Computed values

When HfPtSSe3 in Pm, #6 is calculated with LDA, the volume is 20.4 A^3/atom.
When plutonium dodecaboride (PuB12) in Fm-3m, #225 is calculated with r²SCAN, the density of states within about 0.4 eV of the Fermi energy is 0.155 states/eV per atom, the degree of spin polarisation around E_F is 18.49 % and the maximum site-projected spin moment is 4.507 μ_B.
We ran r²SCAN on MnRhTe in F-43m, #216 and found that its net magnetic moment μ is 1.37 μ_B/atom.
We ran r²SCAN on MgPb3S3Se in R3m, #160 (ε_biax = +4.5% in the (0001) plane) and found that its median optical transition energy E_med is 3.563 eV, its E_strained − E_unstrained is 26.31 meV atom⁻¹ and its mean in-plane normal stress in the tension-positive convention is 3.621 GPa.
When Mn3Pt12Cu in P4/mmm, #123 is calculated with PBEsol, the K_0 is 252 GPa.
When Ba3Mo2O9 in R-3m, #166 is calculated with HSE06, the calculated E_g^dir is 3.458 eV, the G_VRH is 53.35 GPa, the Young's modulus (Voigt–Reuss–Hill average) is 135.1 GPa, the elastic stiffness constant C11 is 203.4 GPa, the elastic stiffness constant C12 is 64.66 GPa and the elastic stiffness constant C13 is 48.43 GPa.
When Ag3AsSe3 in R3c (on the lattice of Ag3AsS3) is calculated with r²SCAN, the average distance from each atom to its closest neighbor is 2.466 angstrom and the ⟨d⟩ from the Se site to its 4 NNs is 2.581 angstrom.
When zirconium triselenide (ZrSe3) in Cmcm, #63 (keeping the TiSe3 lattice) is calculated with r2SCAN+D3(BJ), the average distance from each atom to its closest neighbor is 2.538 angstrom and the ⟨d⟩ from the Zr site to its 8 NNs is 2.726 angstrom.
We ran LDA on TaRu2Ni3Al4 in P4mm, #99 (remark: doubtful: it includes the strain energy of another functional's geometry) and found that its formation enthalpy is -0.59 eV atom⁻¹.
When CoPtPd2Si5 in P3m1, #156 is calculated with PBEsol, the volume is 15.1 A^3/atom.
In experiments on Co4N (Pm-3m), a = 3.738 Å. When γ′-tetracobalt nitride is calculated with r²SCAN, the length of lattice vector a is 3.709 angstrom, the density ρ is 8.131 g cm⁻³, the average distance from each atom to its closest neighbor is 2.008 angstrom, the shortest bond length from N to its first coordination sphere is 1.854 angstrom and the longest center-to-vertex distance in the N coordination polyhedron is 1.854 angstrom.
When Hf3Co3Cu4 in P3m1, #156 is calculated with r²SCAN, the density of states within about 0.2 eV of the Fermi energy is 0.742 states/eV per atom, the degree of spin polarisation around E_F is -36.29 % and the maximum site-projected spin moment is 1.986 μ_B.